First-principles data

Calculations on tetragonal Cu₆Sr₂As₅(105) surface (I4/mmm, tetragonal) with r2SCAN meta-GGA yield a surface energy of 0.54 J/m². Measurements on TiLiO2 (Fm-3m) find a density of 3.8 g/cm³ (powder, cubic, disordered Li and Ti). Calculations on tetragonal TiLiO₂ (I4₁/amd, tetragonal) with r2SCAN meta-GGA yield a density of 4.18 g/cm³, an energy above competing phases of -18 meV/atom, a cohesive energy of 5.86 eV/atom and a states at Fermi level of 0.26 per eV per atom. Calculations on the (111) surface of Mn5GeSi2 (Amm2) with r2SCAN+rVV10 yield a surface energy of 1.98 J/m². With r2SCAN meta-GGA, we obtain for rhombohedral Pd₃Co₂(011̄5) surface (R3̄m, rhombohedral) a surface energy of 1.44 J/m². With r2SCAN+rVV10, we obtain for rhombohedral Ga₂HgSe₂(0001) surface (R3̄m, rhombohedral) a semilocal electron affinity of 4.13 eV and a semilocal ionisation energy of 5.49 eV. With r2SCAN+rVV10, we obtain for FeB-type LaSi (Pnma, orthorhombic) an elongation of the equilibrium shape of 1.07, a flatness of the equilibrium shape of 1.13, a share of the equilibrium shape on its main form of face of 27 %, a mean surface energy of the equilibrium shape of 1.117 J/m², a formation energy of a 5 nm particle of -0.593 eV per atom and a sphericity of the equilibrium shape of 0.95. Calculations on cubic Cu₃Ni(221) surface (Pm3̄m, cubic) (without spin polarization) with r2SCAN meta-GGA yield a surface energy of 1.96 J/m². With r2SCAN meta-GGA, we obtain for hexagonal AlRhTh(213̄1) surface (P6̄2m, hexagonal) a surface energy of 1.49 J/m². Calculations on rhombohedral GaScO₃ (R3̄, rhombohedral) with HSE06 hybrid DFT yield a calculated least direct gap of 6.29 eV and a calculated band gap with spin-orbit coupling of 6.20 eV. Calculations on MgZn4S5 (P3m1) with an optimally tuned hybrid (PBE-based, with a spin-orbit correction) yield a calculated excess of the least direct gap over the band gap, by the optimally tuned hybrid of 0.00 eV. Calculations on orthorhombic NbZrC (Pnma, orthorhombic) with r2SCAN meta-GGA yield a volume of 15.6 Å³ per atom. Measurements on Ni (Fm-3m) find an ordered moment of 0.6 μB (for Ni, reduced to saturation at 0 K) and a saturation magnetisation of 0.61 T (fcc, 293 K). With r2SCAN meta-GGA, we obtain for fcc Ni a largest atomic moment of 0.82 μB, a magnetisation of 0.83 T, a size of the spin polarisation at Fermi level of 76 % and a lead of parallel spins over the best other order of 92 meV per magnetic atom. With r2SCAN meta-GGA, we obtain for tetragonal CoHfAs (P4/nmm, tetragonal) a density of 11.55 g/cm³, an energy above competing phases of 86 meV/atom, a cohesive energy of 5.38 eV/atom and a states at Fermi level of 0.30 per eV per atom. Calculations on tetragonal Y₂Ba₃O₆(101) surface (I4/mmm, tetragonal) with r2SCAN meta-GGA yield a surface energy of 0.66 J/m². Calculations on cubic Ir₃Ho₂Dy₂ (I2₁3, cubic) with r2SCAN meta-GGA yield an energy of formation of -0.87 eV per atom. With HSE06 hybrid DFT, we obtain for hexagonal MgRbF₃ (P6₃/mmc, hexagonal) a calculated band gap of 9.30 eV. Calculations on Mg4AuTi5O16 (P1) with r2SCAN meta-GGA yield a net moment of 0.00 μB per atom. With r2SCAN+rVV10, we obtain for tetragonal CdMg₃S₄(201) surface (P4̄m2, tetragonal) (remark: may be polar) a surface energy of 0.87 J/m². Calculations on monoclinic FeHf₃Ge₃ (C2/m, monoclinic) with r2SCAN meta-GGA yield a shear modulus of 76 GPa and a Young's modulus of 194 GPa. With r2SCAN+rVV10, we obtain for monoclinic SnHgCu₂TeSe₃ (Cm, monoclinic) a shear modulus of 20 GPa and a Young's modulus of 55 GPa. With r2SCAN meta-GGA, we obtain for rhombohedral Mo₆SmS₈ (R3̄, rhombohedral) an energy of formation of -1.08 eV per atom. With r2SCAN meta-GGA, we obtain for hexagonal GaCr₂C(101̄0) surface (P6₃/mmc, hexagonal) an adsorption energy of whole N2 in r2SCAN of -0.79 eV. Calculations on MnAlSi (I4mm) with r2SCAN meta-GGA yield a density of 5.13 g/cm³, an energy above competing phases of 30 meV/atom and a cohesive energy of 4.12 eV/atom. With HSE06 hybrid DFT, we obtain for orthorhombic SnAlCuS₄ (Imma, orthorhombic) a calculated band gap of 1.46 eV. Calculations on a neutral In-site vacancy (VIn) in tetragonal InCu₃Te₄ (P4̄m2, tetragonal) (μ_In at the In-rich limit) with r2SCAN meta-GGA yield a defect formation energy of 1.87 eV. With r2SCAN meta-GGA, we obtain for orthorhombic Zn₂Au₃Y (Pnma, orthorhombic) a volume of 19.6 Å³ per atom. Experimentally, BaHfN2 (P4/nmm) has a smallest direct gap of 2.18 eV (298 K, diffuse reflectance). With DFT (PBEsol), we obtain for BaHfN2 (P4/nmm) a calculated least direct gap of 1.14 eV. With r2SCAN meta-GGA, we obtain for tetragonal SnZr₂Sc (P4/mmm, tetragonal) (remark: the magnetic order is undecided) a largest atomic moment of 0.22 μB, a magnetisation of 0.00 T, a size of the spin polarisation at Fermi level of 0.00 % and a lead of parallel spins over the best other order of -1 meV per magnetic atom. Calculations on monoclinic Rh₄GeAs₃(001) surface (Pm, monoclinic) with r2SCAN meta-GGA yield a surface energy of 1.12 J/m². With r2SCAN meta-GGA, we obtain for Au9Si2O8(NO3) (P1) a bulk modulus of 30 GPa. With r2SCAN+rVV10, we obtain for hexagonal Zn₂Ag₃Ba (P6/mmm, hexagonal) an energy of formation of -0.18 eV per atom. With r2SCAN meta-GGA, we obtain for Co13Ni2 (P-1) a largest atomic moment of 2.06 μB, a magnetisation of 1.88 T, a size of the spin polarisation at Fermi level of 70 % and a lead of parallel spins over the best other order of 68 meV per magnetic atom.